InNaTe₂ (space group P3̄m1) by r2SCAN meta-GGA => lattice constant a 4.305 Å, unit cell dimension c 7.556 Å, crystallographic density D_x 5.380 g cm⁻³, average nearest-neighbour interatomic distance 3.064 Å
titanium aluminide (space group Pmma) by r2SCAN meta-GGA => lattice constant a 4.610 Å, unit-cell parameter b 2.854 Å, unit cell dimension c 4.868 Å, crystallographic density D_x 3.881 g cm⁻³, average nearest-neighbour interatomic distance 2.797 Å [experimental value: b = 2.8, c = 4.9 Å (selected-area electron diffraction, on the paper's own axes); TiAl (P4/mmm): density 3.8 g/cm³]
Mo₅V₃ (space group P4/mmm) by r2SCAN meta-GGA => lattice constant a 3.083 Å, unit cell dimension c 12.32 Å, crystallographic density D_x 8.968 g cm⁻³, average nearest-neighbour interatomic distance 2.664 Å, shortest V–neighbor distance in the first coordination shell 2.655 Å, longest V bond length in the first coordination shell 2.673 Å
BaCdOS (space group P6₃mc) by r2SCAN meta-GGA => lattice constant a 4.214 Å, unit cell dimension c 12.43 Å, crystallographic density D_x 5.173 g cm⁻³, average nearest-neighbour interatomic distance 2.350 Å
PdPtTa₂ (space group Cmmm) by r2SCAN meta-GGA => lattice constant a 5.614 Å, unit-cell parameter b 8.195 Å, unit cell dimension c 2.797 Å, crystallographic density D_x 17.12 g cm⁻³, average nearest-neighbour interatomic distance 2.797 Å, shortest Pt–neighbor distance in the first coordination shell 2.797 Å
BiHf₂NaO₆ (space group Imm2), -1% [001] uniaxial strain by HSE06 hybrid DFT => lattice constant a 5.787 Å, unit-cell parameter b 7.971 Å, unit cell dimension c 5.704 Å, crystallographic density D_x 8.646 g cm⁻³, average nearest-neighbour interatomic distance 2.114 Å, shortest Bi–neighbor distance in the first coordination shell 2.301 Å
Ge₂SnTe₃ (space group Cm) by GGA-PBEsol => lattice constant a 7.390 Å, unit-cell parameter b 12.81 Å, unit cell dimension c 4.282 Å, crystallographic density D_x 6.423 g cm⁻³, average nearest-neighbour interatomic distance 2.865 Å, lattice angle β of the conventional cell 124.4 deg
TaNb5N6 (space group P-62m) by r2SCAN meta-GGA => lattice constant a 5.138 Å, unit cell dimension c 5.588 Å, crystallographic density D_x 9.481 g cm⁻³, average nearest-neighbour interatomic distance 2.201 Å
tellurium trioxide (space group R3̄c), P = 2 GPa by r2SCAN meta-GGA => lattice constant a 4.894 Å, unit cell dimension c 13.05 Å, crystallographic density D_x 6.465 g cm⁻³, average nearest-neighbour interatomic distance 1.910 Å, shortest O–neighbor distance in the first coordination shell 1.910 Å, longest O bond length in the first coordination shell 1.910 Å [experimental value: TeO3 (R-3c) at ambient pressure: a = 4.9, c = 13.02 Å (powder X-ray diffraction), density 5.08 g/cm³ (288 to 298 K)]
ScGaAl2N4 (space group Cmmm) by r2SCAN meta-GGA => lattice constant a 5.957 Å, unit-cell parameter b 8.424 Å, unit cell dimension c 3.002 Å, crystallographic density D_x 4.953 g cm⁻³, average nearest-neighbour interatomic distance 2.088 Å, shortest Ga–neighbor distance in the first coordination shell 2.061 Å
Pt₃V (space group Pm3̄m) by r2SCAN meta-GGA => lattice constant a 3.899 Å, crystallographic density D_x 17.83 g cm⁻³, average nearest-neighbour interatomic distance 2.757 Å, avg. distance from Pt to its 12 NNs 2.757 Å [experimental value: a = 3.87 Å (diffraction)]
CuSiSr (space group P6₃/mmc) by r2SCAN meta-GGA => lattice constant a 4.083 Å, unit cell dimension c 9.407 Å, crystallographic density D_x 4.383 g cm⁻³, average nearest-neighbour interatomic distance 2.682 Å
B₈NbV (space group C2/m), P = 3 GPa by r2SCAN meta-GGA => lattice constant a 5.790 Å, unit-cell parameter b 5.721 Å, unit cell dimension c 5.785 Å, crystallographic density D_x 4.551 g cm⁻³, average nearest-neighbour interatomic distance 1.876 Å, shortest V–neighbor distance in the first coordination shell 2.157 Å
Br₄CsCu₂Li (space group I222), +0.5% [100] uniaxial strain by r2SCAN meta-GGA => lattice constant a 6.708 Å, unit-cell parameter b 8.446 Å, unit cell dimension c 9.135 Å, crystallographic density D_x 3.764 g cm⁻³, average nearest-neighbour interatomic distance 2.479 Å, shortest Li–neighbor distance in the first coordination shell 2.556 Å
Al₄Cu₄Mo₃V (space group I4mm), P = 4 GPa by r2SCAN meta-GGA => lattice constant a 4.397 Å, unit cell dimension c 16.82 Å, crystallographic density D_x 7.159 g cm⁻³, average nearest-neighbour interatomic distance 2.533 Å, shortest V–neighbor distance in the first coordination shell 2.524 Å, longest V bond length in the first coordination shell 3.110 Å
Al₃Fe₆Si₂V (space group Cmmm), -0.8% [001] uniaxial strain by r2SCAN meta-GGA => lattice constant a 3.952 Å, unit-cell parameter b 11.85 Å, unit cell dimension c 5.593 Å, crystallographic density D_x 6.633 g cm⁻³, average nearest-neighbour interatomic distance 2.389 Å, shortest Al–neighbor distance in the first coordination shell 2.440 Å
Hg₃MgTe₄ (space group P4̄m2) by r2SCAN meta-GGA => lattice constant a 4.642 Å, unit cell dimension c 13.01 Å, crystallographic density D_x 6.730 g cm⁻³, average nearest-neighbour interatomic distance 2.826 Å
Co8B3C (space group P422) by GGA-PBEsol => lattice constant a 4.863 Å, unit cell dimension c 4.218 Å, crystallographic density D_x 8.589 g cm⁻³, average nearest-neighbour interatomic distance 2.078 Å
CoHfNiZr (space group Amm2) by r2SCAN meta-GGA => lattice constant a 4.059 Å, unit-cell parameter b 3.216 Å, unit cell dimension c 9.806 Å, crystallographic density D_x 10.05 g cm⁻³, average nearest-neighbour interatomic distance 2.635 Å
N₃VW₂ (space group R32) by r2SCAN meta-GGA => lattice constant a 4.893 Å, unit cell dimension c 8.370 Å, crystallographic density D_x 13.22 g cm⁻³, average nearest-neighbour interatomic distance 2.133 Å
CoRuScZr (space group P4mm) by r2SCAN meta-GGA => lattice constant a 3.205 Å, unit cell dimension c 6.311 Å, crystallographic density D_x 7.588 g cm⁻³, average nearest-neighbour interatomic distance 2.746 Å, avg. distance from Ru to its 14 NNs 2.952 Å
Al₂GaNP₂ (space group P3m1), ε_biax = -0.5% in the (0001) plane by HSE06 hybrid DFT => lattice constant a 3.582 Å, crystallographic density D_x 3.301 g cm⁻³, average nearest-neighbour interatomic distance 2.146 Å, shortest Ga–neighbor distance in the first coordination shell 1.968 Å, longest Ga bond length in the first coordination shell 1.968 Å
L21 AlFe₂Ta, P = 8 GPa by r2SCAN meta-GGA => lattice constant a 5.806 Å, crystallographic density D_x 10.85 g cm⁻³, average nearest-neighbour interatomic distance 2.514 Å, shortest Fe–neighbor distance in the first coordination shell 2.514 Å, longest Fe bond length in the first coordination shell 2.514 Å, volumetric change -3.075 %
Mo₂NiPtTi₈ (space group I4/mmm) by GGA-PBEsol => lattice constant a 4.412 Å, unit cell dimension c 18.82 Å, crystallographic density D_x 7.510 g cm⁻³, average nearest-neighbour interatomic distance 2.668 Å, shortest Ti–neighbor distance in the first coordination shell 2.666 Å, longest Ti bond length in the first coordination shell 3.209 Å